Calculations on Mn2Al3Si3O11(OH)3 (space group P21/m) with LAK yield a bulk modulus B of 145 GPa. Calculations on Cu4O3 (space group I41/amd) with B3LYP yield a ΔEf of -0.7 eV/atom. Calculations on BaLa2In2Se7 (space group Pbam) (on the r2SCAN+rVV10 structure) with G0W0 from r²SCAN yield a computed VBM–CBM gap of 1.9 eV. Experiment gives BaHgSe2 (Pmc21) a band gap of 1.56 eV (optical diffuse reflectance spectroscopy). Calculations on BaHgSe2 (space group Pmc2_1, no. 26) with DFT (LDA) yield a computed smallest direct band-gap energy Eg,dir of 0.87 eV. Experimentally, Nd3Te4 (I-43d) has a volume of 29.95 Å³/atom (diffraction). Calculations on Nd3Te4 (space group I-43d) with revPBE yield a V/N of 32 Å^3/atom. Experimentally, GaPd (P213) has a formation enthalpy of -143 kJ/mol (give or take 0.024, by high-temperature direct synthesis calorimetry). Calculations on FeSi-type GaPd with PBE0 yield a ΔEf of -0.8 eV/atom. Calculations on orthorhombic Ca2Ge with MS2 yield a computed VBM–CBM gap of 0.5 eV. Measurements on NiO6Ta2 (P42/mnm) find a = 4.7, c = 9.1 Å (trirutile). With revPBE+D3, we obtain for trirutile NiO6Ta2 (remark: D3 may have made this false) an a-axis lattice constant of 4.756 Å and a lattice parameter c of 9.093 Å.